We ran r²SCAN+SOC on Au₅In in P4/mmm and found that its volume is 18.2 Å³/atom.

We ran PET-OMat-S (machine-learned potential) on HfCuSi₂ in P4/nmm (-1.2% biaxial strain in the (001) plane) and found that its volume is 15.1 Å³/atom.

When MgGeSe2 in P-3m1 is calculated with vdW-DF-cx, the volume is 22.4 Å³/atom.

We ran SCAN on Hf₂NbCN₂ in I4/mmm and found that its volume is 11.4 Å³/atom.

When SiC in Cmmm is calculated with rev-vdW-DF2, the volume is 14.6 Å³/atom. Measurements on SiC (R3m) find a volume of 10.35 Å³/atom (diffraction).

When Al₂PNbO₈ in Cmmm is calculated with r²SCAN, the volume is 9.1 Å³/atom.

When Ir₂Ni in P3̄m1 is calculated with r²SCAN, the volume is 13.2 Å³/atom.

We ran r²SCAN on delafossite LaCuO₂ (-1.2% biaxial strain in the (0001) plane) and found that its volume is 17.8 Å³/atom. In experiments on unstrained LaCuO2 (R-3m), the volume is 18.10 Å³/atom (diffraction).

We ran AM05 on chalcopyrite CuGaTe₂ in I4̄2d and found that its volume is 27.8 Å³/atom.

We ran HSE06 on Ag₂CuSiTe₄ in I4̄2m and found that its volume is 28.9 Å³/atom.

When Ti₂CuPd₅ in I4/mmm is calculated with PBEsol, the volume is 14.2 Å³/atom.

When CaSn2Sb in P4/mmm is calculated with r²SCAN, the volume is 27.1 Å³/atom.

We ran PBEsol on RbGaH4 in F-43m (+0.5% biaxial strain in the (111) plane) and found that its volume is 17.1 Å³/atom.

When Ag₄Au₄Se₃S in Cm is calculated with r²SCAN, the volume is 24.5 Å³/atom.

When PtCu5 in P4/mmm is calculated with PBEsol, the volume is 12.0 Å³/atom.

When HgO in P3₂21 (+1.5% biaxial strain in the (11-20) plane) is calculated with BLYP+D3(BJ), the volume is 17.5 Å³/atom. Experiment gives unstrained HgO (Imm2) a volume of 16.13 Å³/atom (diffraction).

We ran WC on MgZnSn₂As₄ in I4̄ and found that its volume is 26.3 Å³/atom.

When Cs₂TlInI₄ in P2/m is calculated with HSE06, the volume is 51.6 Å³/atom.

When CsCl-type LaIn in Pm3̄m is calculated with MS1, the volume is 30.5 Å³/atom.

We ran PET-MAD-S 1.6 (machine-learned potential) on InGa₅AlSb₇ in R3m and found that its volume is 29.8 Å³/atom.

We ran HISS on EuPtSn₂Si in I4mm and found that its volume is 22.7 Å³/atom.

When Ga₃AlNSb₃ in Pmm2 is calculated with SCAN+rVV10, the volume is 23.5 Å³/atom.

When BaMgAg₂Te₂F₂ in P4mm is calculated with r²SCAN, the volume is 22.0 Å³/atom.

When CaSiPAs in I2₁2₁2₁ is calculated with mBEEF, the volume is 23.2 Å³/atom.